Calculated properties

r2SCAN meta-GGA run on Cs2NiAs2 [Cmcm] (remark: the magnetic order is undecided) finished: maximum on-site magnetic moment = 0.10 μB, saturation magnetization = 0.00 T, absolute spin polarisation at the Fermi level = 0.00 %, magnetic energy difference ΔE = E_other − EFM (lowest-energy other order) = -4 meV per magnetic atom
HSE06 hybrid DFT run on Li3MgNi3RuO8 [P2] finished: calculated band gap Eg = 1.95 eV
r2SCAN+rVV10 run on Mn2Rh2S5 [P-4m2] finished: maximum on-site magnetic moment = 4.09 μB, saturation magnetization = 0.00 T
r2SCAN meta-GGA run on zinc-blende MnTe finished: volume per atom = 31.4 Å^3/atom [expt.: MnTe (P63/mmc): volume 25.08 Å³/atom (diffraction)]
r2SCAN meta-GGA run on Mn2Ni2SiAs [R3m] finished: calculated band gap Eg = 0.00 eV
r2SCAN+rVV10 run on Co2ZrSe3 [C2/m] finished: ΔHf = -0.82 eV/atom
r2SCAN meta-GGA run on ZnO [I4/mcm] finished: ΔHf = -1.49 eV/atom [expt.: ZnO (wurtzite, P63mc): formation enthalpy -350 kJ/mol (300 K)]
r2SCAN meta-GGA run on Be4Si3CN8 [P1] finished: crystal density = 3.25 g/cm3, energy above the convex hull of competing phases = 89 meV atom⁻¹, atomization energy per atom = 5.80 eV/atom